S2 Se4 Ti3 in P3m1 (under biaxial strain of +0.5% in the (0001) plane) was studied in r2SCAN+D3(BJ), where its calculated band gap equals 0.00 eV.
Within MGGAC, thortveitite-type Sc2Ge2O7 is found to have a calculated band gap of 5.48 eV.
BeZnGe2N4 in I-4 (at 1.5 GPa) was studied in HSE, where its calculated band gap equals 3.87 eV.
Within HSE, HgZn3S3Te in R3m (+0.8% uniaxial strain along [1-100]) is found to have a calculated band gap of 0.00 eV.
hexagonal CdTe was studied in AM05, where its calculated band gap equals 0.72 eV. Experimentally, CdTe (P63mc) has a band gap of 1.47 eV (film, UV-Vis absorption).
Bi4O7 in P-1 was studied in HSE, where its calculated band gap equals 2.40 eV. Experimentally, it has a band gap of 1.82 eV (powder, UV-vis diffuse reflectance).
SrHf2Pt2 intermetallic in I4/mmm was studied in GGA-PBEsol, where its calculated band gap equals 0.00 eV.
Al1 In1 Li2 S1 Se3 in P1 was studied in HSE, where its calculated band gap equals 3.36 eV.
KNa4CuO2Se in P4/mmm (-1.5% uniaxial strain along [001]) was studied in LDA, where its calculated band gap equals 1.67 eV.
Within WC, magnesium cadmium zinc selenide (Mg2CdZnSe4) in Amm2 is found to have a calculated band gap of 1.36 eV.
Within GGA-PBEsol, Al1 As1 In3 Sb3 in P3m1 (cell parameters taken from Ga3AlAsSb3) is found to have a calculated band gap of 0.00 eV.
Within HSE, tin germanide (SnGe4) in R3m (at 6 gigapascals) is found to have a calculated band gap of 0.00 eV.
tantalum tungsten nitride (TaWN2) in Cmc21 was studied in HSE, where its calculated band gap equals 0.00 eV.
Al1 Cd2 O2 P1 in Cmc21 was studied in r2SCAN+D3(BJ), where its calculated band gap equals 1.01 eV.
MgAu3 in I4/mmm (on the lattice of TiAu3) was studied in PBEsol+SOC, where its calculated band gap equals 0.00 eV.
potassium aluminum gallium selenide (K2AlGaSe4) in I-4 was studied in DD-RSH-CAM, where its calculated band gap equals 3.93 eV.
Within PBEsol+SOC, L21 TaCo2Al (-2.25% [110] uniaxial strain, lateral dimensions fixed) is found to have a calculated band gap of 0.00 eV.
francium lanthanum indium iodide (Fr2LaInI6) in Fm-3m was studied in HSE, where its calculated band gap equals 3.21 eV.
TiPt6Pd intermetallic in P4/mmm was studied in LDA, where its calculated band gap equals 0.00 eV.
LaScCu2O2Te2 in P4mm (on the lattice of LuScCu2O2Te2) was studied in GGA-PBEsol, where its calculated band gap equals 0.51 eV.
Within RS-DDH, Fr2KYI6 in Fm-3m (on the lattice of Fr2KYBr6) is found to have a calculated band gap of 4.95 eV.
Within RS-DDH, rubidium osmium fluoride (RbOsF6) in R-3m is found to have a calculated band gap of 6.42 eV.
Within HSE03, La4CuZn intermetallic in P4/mmm is found to have a calculated band gap of 0.00 eV.
Within r²SCAN, Au1 P2 Si1 in P-4m2 is found to have a calculated band gap of 0.00 eV.